Simulation summary

We ran PBE+U on orthorhombic Mn2K2F7 in Imma and found that its calculated Eg sampled on the k-grid (possibly larger than the full-zone gap, set to 0 when less than 0.1 eV) is 0.24 eV.
When orthorhombic GaInAsSb in Pmm2 (ε_biax = -1.2% in the (100) plane) is calculated with PBE+D3, the energy relative to the unstrained structure is 2.871 meV/atom and the avg. in-plane stress (+ = tension) is -1.285 GPa.
When GdYTe2 in P-6m2 (+2.4% biaxial strain in the (11-20) plane) is calculated with PBEsol, the volume per atom is 29.6 Å³ per atom.
When cubic Ba2PSbSe6 in Fm-3m is calculated with LDA, the formation enthalpy is -0.79 eV/atom.
We ran rev-vdW-DF2 on trigonal ordered Sn0.125Ge0.25Si0.625 in P3m1 (ε_biax = -0.8% in the (0001) plane) and found that its volume per atom is 22.5 Å³ per atom.
When Ba2SnTiO6 in Amm2 is calculated with B3LYP, the calculated direct band gap is 4.130 eV.
When monoclinic ScInCu2O4 in P2/m is calculated with PBEsol, the lowest optical phonon frequency at Γ (imaginary shown as negative) is 39.59 cm-1, the direction-averaged optical dielectric constant is 5.727 and the polarization-averaged long-wavelength refractive index is 2.393.
When hexagonal FeCa3N3 in P63/m is calculated with PBE, the largest local spin magnetic moment μ_spin is 1.586 Bohr magnetons.
We ran WC on trigonal Mg4GeSiO8 in P3m1 (-1.6% uniaxial strain parallel to [0001]) and found that its calculated direct band gap is 4.090 eV.
We ran PBEsol on tetragonal Al3Ag in P4/mmm (at the lattice parameters of CuAl3) (remark: without LO-TO splitting) and found that its highest-frequency Γ mode without LO–TO splitting is 356 cm-1.
We ran rSCAN on trigonal GaScCu2O4 in P-3m1 (remark: doubtful) and found that its directionally averaged hole effective mass (harmonic mean) is 1.369 m_0.
We ran PBEsol on tetragonal Ag2SrSi2 in I4/mmm (under biaxial strain of +3% in the (001) plane, other dimensions fixed) and found that its lowest optical phonon frequency at Γ (imaginary shown as negative) is 74.01 cm-1.
When hexagonal GaIn2ScO6 in P-6m2 (at a pressure of 2 GPa) is calculated with PBE, the volume strain εV is -1.226 %.
When L12 AuAg3 in Pm-3m is calculated with PET-OMAD-S (machine-learned potential), the longitudinal wave velocity of the polycrystalline aggregate is 3.705 km/s, the transverse sound velocity vt of the polycrystalline aggregate is 1.790 km/s and the elastic Debye temperature θD is 234.6 K.
When orthorhombic Ga2MgGeN4 in Pmm2 (ε_biax = +2% in the (001) plane) is calculated with PBEsol, the volume per atom is 11.8 Å³ per atom.
When CuP2 in P21/c (+2.4% uniaxial strain along [010]) is calculated with HSE06+D3(BJ), the calculated energy gap is 1.48 eV. Experimentally, unstrained CuP2 (P21/c) has a band gap of 1.51 eV (optical absorption edge at room temperature).
We ran HSE06@PBE on trigonal HfLi2N2 in P-3m1 and found that its calculated direct band gap is 3.919 eV.
We ran SevenNet-0 (machine-learned potential) on tetragonal Zr2NbSiO8 in I-4 and found that its lowest optical phonon frequency at Γ (imaginary shown as negative) is 56.80 cm-1.
When monoclinic NbScS4 in P2/m (ε_biax = +2.25% in the (100) plane) is calculated with PBE+D3(BJ), the largest Sc–ligand distance in the first coordination shell is 2.591 angstrom and the strain perpendicular to the (100) plane is -0.868 %.
We ran GFN1-xTB (tight binding) on rock-salt PbTe in Fm-3m (at 1.5 GPa) and found that its volume per atom is 29.8 Å³ per atom. Measurements on PbTe (Fm-3m) at ambient pressure find a volume of 33.73 Å³/atom (diffraction).
We ran PBE on orthorhombic MnNa2Cl4 in Pbam (+1.5% uniaxial strain parallel to [001]) and found that its volume per atom is 23.3 Å³ per atom. In the lab, unstrained MnNa2Cl4 (Pbam) shows a volume of 22.66 Å³/atom (diffraction).
We ran PBE on orthorhombic ZrCe2O6 in Immm (ε_biax = +1.5% in the (100) plane) and found that its volume per atom is 13.0 Å³ per atom.
We ran PBEsol on tetragonal Hf2Ta3C5 in I4/mmm (at the lattice parameters of Ta3Ti2C5) and found that its calculated energy gap is 0.00 eV.
We ran revPBE on rhombohedral WTiCN in R3m and found that its mean density of states in a window of roughly ±0.2 eV centred on EF is 0.339 states/eV per atom and its average electron speed at the Fermi level is 6.160 10⁵ m/s.